DFT results

Task: estimate the PBEsol result for trigonal SbGa2AlN4 [P3m1].
Answer: N(EF) 0.332 states/eV per atom

Q: What does PET-OMAD-S (machine-learned potential) give for hcp Ta [P63/mmc]?
A: The V/N is 18.1 Å³/atom.
In experiments on Ta (P-421m), the volume is 18.41 Å³/atom (diffraction).

Q: What does SevenNet-0+D3(BJ) (machine-learned potential) give for Ga4SnSiO10 [Amm2]?
A: The V/N is 11.2 Å³/atom.

Q: What does LDA give for orthorhombic ordered Ga0.5Al0.5P [Pmc21]?
A: The harmonic average of the effective mass of holes over crystal directions is 0.325 m₀.

Q: What does HSE06 give for a 2D sheet of ZrS2?
A: The calculated minimum direct band gap is 2.622 eV.

Task: estimate the TPSS result for hexagonal CaSi [P63/mmc] (remark: doubtful: it includes the strain energy of another functional's geometry).
Answer: structural energy difference relative to the Cmcm form 452.4 meV atom⁻¹

Task: estimate the SevenNet-l3i5 (machine-learned potential) result for monoclinic NiCoMn2 [P2/m].
Answer: bulk elastic modulus 263 GPa

Q: What does PBEsol give for a 2D sheet of NiClI (under an in-plane biaxial strain of -1%)?
A: The highest spin moment of any atom is 1.307 μ_B, the strain energy Es is 1.776 meV atom⁻¹ and the mean normal membrane stress (tension positive) is -0.612 N/m.

Task: estimate the r2SCAN result for monoclinic PbSn2Si5 [Pm] (constrained to the Sn2GeSi5 lattice) (remark: doubtful: so small a gap may close between the k-points).
Answer: calculated Eg 0.05 eV

Q: What does PBEsol give for K2Na3Cl5 [I4/mmm]?
A: The V/N is 25.7 Å³/atom.

Task: estimate the LDA result for Ge3C [P3m1] (at 8 GPa).
Answer: change in cell volume -6.890 %

Task: estimate the PBE result for rhombohedral ZnGaInO4 [R3m] (biaxial ε∥ = -1.5%, (0001) plane).
Answer: calculated minimum direct band gap 1.119 eV
When unstrained ZnGaInO4 (R-3m) is measured, the band gap is 3.5 eV (single crystal).

Q: What does PBEsol+D3(BJ) give for β-GaSe (biaxial ε∥ = -2.4%, (0001) plane)?
A: The electron band mass is 0.34 m₀.
Experimentally, unstrained GaSe (hexagonal, P63/mmc) has an electron mass of 1.6 m_e (along c).

Q: What does LAK give for SiGeO4 [Pnc2]?
A: The electron band mass is 0.33 m₀.

Task: estimate the PBEsol result for a sheet of BO2N (+1% uniaxial strain in its plane, at right angles to a shortest lattice vector, other dimensions held) (remark: doubtful).
Answer: E_vac − E_VBM 7.51 eV

Q: What does r2SCAN give for rhombohedral AlGaIr4Be2 [R-3m] (biaxial ε∥ = +1.6%, (0001) plane)?
A: The DOS within ~0.2 eV of EF is 0.225 states/eV per atom, the strain energy Es is 8.372 meV atom⁻¹ and the mean in-plane stress (negative in compression) is 6.825 GPa.

Q: What does r2SCAN give for GaInNSb [P3m1]?
A: The DOS within ~0.4 eV of EF is 0.248 states/eV per atom.

Task: estimate the PBEsol result for monoclinic NiNaO2 [P21/c] (remark: doubtful).
Answer: DOS within ~0.2 eV of EF 0.233 states/eV per atom and spin polarization near the Fermi level 96.45 %

Task: estimate the MACE-MPA-0 (machine-learned potential) result for tetragonal Ni2GeSi2 [I4/mmm] (remark: doubtful: it relaxed to a cell whose proportions differ from the given one's by over 8%).
Answer: bulk elastic modulus 119 GPa

Task: estimate the r2SCAN result for trigonal Ga3P2As [P-3m1].
Answer: density 5.481 g/cc, mean nearest-neighbour distance 2.555 angstrom, lattice constant a 3.648 angstrom, lattice parameter c 9.095 angstrom and ⟨dNN⟩ (Ga site, 6-fold coordination) 2.597 angstrom

Q: What does PBE give for V3Fe3B [Fd-3m]?
A: The E_form is -0.14 eV atom⁻¹.

Q: What does PBE give for tetragonal GeSc2S2Te2 [I-4m2]?
A: The calculated minimum direct band gap is 0.594 eV.

Q: What does GW (G₀W₀@LDA) give for cubic ZnRbF3 (biaxial ε∥ = +1%, (110) plane)?
A: The calculated Eg is 7.51 eV.

Task: estimate the PBE result for tetragonal Al8V4Lu [I4/mmm].
Answer: lattice constant a 9.047 angstrom and lattice parameter c 5.237 angstrom